Calculated properties

compound & space group & system & theory & remark & result & expt. \\
\hline
In2Ag & Fm-3m, no. 225 & (111) surface & r2SCAN & - & work function 4.09 eV & - \\
NiHf6Sb2 & P-62m, no. 189 & (11-20) surface & the study of adsorption in HSE06 (starting from r2SCAN's structures) & - & adsorption energy of H by HSE06 -1.392 eV & - \\
MnBi11F36 & C2, no. 5 & - & r2SCAN0 & the magnetic order is undecided & largest atomic moment 3.30 μB; magnetisation 0.08 T & - \\
HgMg2Te3 & Cc, no. 9 & - & HSE06 & - & calculated least direct gap 2.01 eV & - \\
Zn4Cu7Ge & Cmmm, no. 65 & - & r2SCAN+rVV10 & - & formation energy -0.05 eV per atom & - \\
RhMn2 & Cmcm, no. 63 & - & r2SCAN+rVV10 & - & largest atomic moment 3.74 μB; magnetisation 0.00 T; size of the spin polarisation at Fermi level 0.00 %; lead of parallel spins over the best other order -303 meV per magnetic atom & - \\
Mg2Si2As3P & C2, no. 5 & - & HSE06 & - & calculated band gap 1.83 eV & - \\
Y2O2(CO3) & Cmcm & (110) surface & r2SCAN & - & surface energy 0.67 J/m² & - \\
Au5Pd7 & C2/m, no. 12 & (010) surface & r2SCAN & - & work function 5.18 eV & - \\
Ir4Fe5 & I4/mmm, no. 139 & (301) surface & r2SCAN & on (301), O next to Fe, H to Ir & barrier to splitting adsorbed H2O in r2SCAN 0.63 eV; barrier to splitting gaseous H2O in r2SCAN 0.04 eV; energy of H2O's fragments side by side in r2SCAN -1.56 eV; transition-state energy for splitting H2O in r2SCAN 0.043 eV & - \\
ZnLi2GeTe4 & I-4, no. 82 & (121) surface & r2SCAN+rVV10 & - & surface energy 0.47 J/m² & - \\
ScSe2 & C2/m, no. 12 & - & QSGW & - & least direct gap by QSGW 2.40 eV & - \\
orthorhombic Sb2Se3 & Pnma, no. 62 & - & r2SCAN+rVV10 & - & density 5.74 g/cm³; energy above competing phases -51 meV/atom; cohesive energy 3.03 eV/atom & density 5.81 g/cm³ (orthorhombic), cohesive energy 2.82 eV per atom (heats of formation) \\
YPr7Cs24O24 & Cm, no. 8 & (010) surface & r2SCAN & perhaps lowered by a distortion & surface energy 0.25 J/m² & - \\
CaB2O4 & Pbcn, no. 60 & - & r2SCAN & - & volume 11.0 Å³ per atom & volume 10.98 Å³/atom (diffraction) \\
TiNb5C5 & Cm & - & r2SCAN & - & bulk modulus 246 GPa & - \\
BaAs2O6 & C2/c, no. 15 & - & r2SCAN+rVV10 & - & formation energy -1.96 eV per atom & - \\
Y2InN & Cmcm & - & r2SCAN & the magnetic order is undecided & magnetic moment 0.15 μB per atom & - \\
LaCN2Cl & P21/m, no. 11 & - & r2SCAN+rVV10 & - & calculated band gap 3.69 eV & - \\
Ag6GeO4(SO4) & I41/amd & - & HSE06 & - & calculated least direct gap 0.79 eV; calculated band gap with spin-orbit coupling 0.78 eV & - \\
Cu3YS3 & R-3, no. 148 & temperature: 300, doping: 20 & r2SCAN & - & complexity factor with 10²⁰ electrons per cm³ at 300 K 3.6; ratio of the best axis's peak power factor with electrons at 300 K to the worst axis's at that doping 1.2; complexity factor with 10²⁰ holes per cm³ at 300 K 2.0; ratio of the best axis's peak power factor with holes at 300 K to the worst axis's at that doping 1.2 & - \\
Ta2CaO6 & Pnma, no. 62 & (001) surface & r2SCAN & - & surface energy 1.13 J/m² & - \\
Sn2Te3 & Pnma & - & r2SCAN+rVV10 & - & formation energy -0.19 eV per atom & - \\
Ta4HfBa3O15 & Pc, no. 7 & - & r2SCAN+rVV10 & - & electrons' distance to the next band at their edge 0.05 eV; holes' least distance to the next band, among the states near their edge 0.00 eV; hole mass in the lightest direction 1.23 mₑ; distance from the holes' edge to the other spin's 0.00 eV; holes' distance to the next band at their edge 0.01 eV & - \\
Ca2Al7 & R-3m & (01-15) surface & LDA & - & surface energy 1.02 J/m² & - \\
Ga4CdSb4Se & R3m, no. 160 & - & HSE06+D3 & - & magnetic moment 0.00 μB per atom & - \\
Cu5O10P2 & P-1, no. 2 & (001) surface & r2SCAN & on (001), next to Cu and O & barrier to splitting adsorbed H2 in r2SCAN 0.97 eV; energy of H2's fragments side by side in r2SCAN 0.56 eV; transition-state energy for splitting H2 in r2SCAN 0.85 eV & - \\
SnLa2Sb & R-3m, no. 166 & - & r2SCAN+rVV10 & - & density 6.16 g/cm³; energy above competing phases 137 meV/atom; cohesive energy 4.77 eV/atom; states at Fermi level 0.70 per eV per atom & - \\
GaMg2AgTe4 & I-42m, no. 121 & - & HSEsol & - & formation energy -0.68 eV per atom & - \\
NbSr2O4Cl & Pbcm, no. 57 & - & r2SCAN & - & formation energy -3.13 eV per atom & - \\
Ba2Ta5O9 & P4/mmm & - & r2SCAN & - & density 10.35 g/cm³; energy above competing phases 15 meV/atom; cohesive energy 7.17 eV/atom; states at Fermi level 0.13 per eV per atom & - \\
Al3Pd4La2 & Cmce, no. 64 & - & r2SCAN+rVV10 & - & elongation of the equilibrium shape 1.08; flatness of the equilibrium shape 1.04; share of the equilibrium shape on its main form of face 25 %; mean surface energy of the equilibrium shape 1.365 J/m²; formation energy of a 5 nm particle -0.655 eV per atom; sphericity of the equilibrium shape 0.97 & - \\